## Bi4Sb2S2Te7 (space group P1)
DFT (LDA) results
remark: doubtful: the gap is so narrow that the bands may be inverted
hole mass (harmonic mean over directions): 0.174 m_e

## tetragonal Ni₂ZrSi₂ (space group #139), Sn at the Si position, 1 in 10
DFT (r2SCAN) results
substitution energy: 2.00 eV

## hexagonal InAu₂Y (space group #194)
DFT-PBEsol results
density of states within about 0.2 eV of the Fermi level: 0.481 states/eV per atom
shear modulus (Hill average): 38.93 GPa
Young's modulus (Hill average): 104.3 GPa
elastic constant C11: 164.5 GPa
elastic constant C12: 95.23 GPa
elastic constant C13: 69.61 GPa

## cubic ZnIrScY (space group #216), (110) surface plane, 7.1 Å film
r2SCAN+SOC results
remark: doubtful: it includes the strain energy of another functional's geometry
surface energy: 1.28 J/m²

## SrPd2Ga (space group C2/m)
HISS results
density of states within about 0.4 eV of the Fermi level: 0.315 states/eV per atom

## tetragonal NbTiCN (space group #99), neutral Ti monovacancy (next to 5 C and 1 N), 32-atom cell
rSCAN results
density of states within about 0.4 eV of the Fermi level: 0.338 states/eV per atom

## rhombohedral Sn₄NiCo (space group #166), (112̄0) surface plane, 4.3 Å film
hybrid DFT (HSE06) results
density of states within about 0.2 eV of the Fermi level: 0.376 states/eV per atom

## tetragonal Al₅Ni₂Zr (space group #139), (100) surface plane, 6.0 Å film
hybrid DFT (HSE06) results
remark: doubtful: the k-mesh, or the interpolation on it, may be too coarse
work function: 4.47 eV

## La2Rh4AgSn3 (space group C222), Sb substituting for Sn (8-fold site), 1 in 9
DFT (r2SCAN) results
substitution energy: -0.30 eV

## Ta5Nb3 (space group P4/mmm), (110) surface, 4.6 Å film
DFT (r2SCAN) results
surface energy: 2.42 J/m²

## tetragonal GaCa₄P (space group #123)
hybrid DFT (HSE06) results
density of states within about 0.4 eV of the Fermi level: 0.290 states/eV per atom

## monoclinic Ge₄S₂SeTe (space group #11)
DFT-PBEsol results
volume: 21.6 Å³ per atom

## tetragonal TaLaO₄ (space group #88)
DFT (r2SCAN) results
volume: 14.1 Å³ per atom
experiment: TaLaO4 (Cmc21): volume = 13.61 Å³/atom (diffraction)

## tetragonal Cu₄Ni₂Sc (space group #139), (101) surface plane, 11.2 Å film
rMS-RPBEl results
work function: 4.47 eV

## monoclinic In₂Y₄O₉ (space group #8)
DFT (r2SCAN) results
mean distance from Y to its 6 nearest neighbours: 2.306 Å
mean distance from In to its 6 nearest neighbours: 2.253 Å

## VCoAs (space group Pnma), (001) surface, 13.7 Å film
DFT (LDA) results
density of states within about 0.2 eV of the Fermi level: 1.065 states/eV per atom
spin polarisation near the Fermi level: -10.55 %
largest spin moment on one atom: 0.702 μB

## trigonal Zr₂O (space group #164), N at the O position, 1 in 9
DFT (r2SCAN) results
density of states within about 0.4 eV of the Fermi level: 0.339 states/eV per atom

## monoclinic MoNb₂Se₆ (space group #12), two-dimensional crystal, 2 layers
r2SCAN+D3(BJ) results
work function: 5.39 eV

## orthorhombic RbC (space group #62), (010) surface plane, 4.7 Å film
hybrid DFT (HSE06) results
calculated smallest direct gap: 3.054 eV

## tetragonal AuRuTi₂ (space group #123), (110) surface plane, 4.3 Å film
BEEF-vdW results
remark: doubtful: it includes the strain energy of another functional's geometry
surface energy: 1.67 J/m²

## orthorhombic AlGa₂NiRu₂Ti₂Hf (space group #38)
DFT (r2SCAN) results
formation energy: -0.63 eV per atom

## orthorhombic MoSi₂ (space group #62)
r2SCAN+SOC results
density of states within about 0.4 eV of the Fermi level: 0.097 states/eV per atom

## ScRhNiSi3 (space group C2/m)
HSE12s results
density of states within about 0.4 eV of the Fermi level: 0.290 states/eV per atom

## trigonal AlTa₂Zr₃C₂ (space group #156), neutral Ta monovacancy (site 1 of 2), 32-atom cell, from the pure elements
DFT-PBEsol results
formation energy: 3.68 eV

## TiAl3-type Pd3In (space group I4/mmm)
DFT (LDA) results
density of states within about 0.4 eV of the Fermi level: 0.563 states/eV per atom

## monoclinic ZnCd₄S₃Se₂ (space group #8)
DFT (r2SCAN) results
calculated band gap: 1.32 eV

## MnCrPt6 (space group P4/mmm)
hybrid DFT (HSE06) results
net magnetic moment: 1.08 μB per atom

## trigonal HfY₂N₃ (space group #164)
DFT (r2SCAN) results
lattice constant a: 3.345 Å
lattice constant c: 8.307 Å

## triclinic Nb₂Cu₃O₈ (space group #2), (010) surface plane, 9.6 Å film
hybrid DFT (HSE06) results
remark: not the ground state; doubtful
calculated band gap: 0.50 eV
experiment: Nb2Cu3O8 (P-1): band gap = 2.5 eV (film, 145 nm, 295 K, UV-vis absorption edge)

## Zr3GaN (space group Cmcm), (110) surface, 12.9 Å film
hybrid DFT (HSE06) results
work function: 3.28 eV

## tetragonal CuPd₂Fe (space group #123)
DFT (r2SCAN) results
volume: 13.5 Å³ per atom

## cubic InPtBa₂O₆ (space group #225), P at the O position, 1 in 24
DFT (r2SCAN) results
substitution energy: 5.02 eV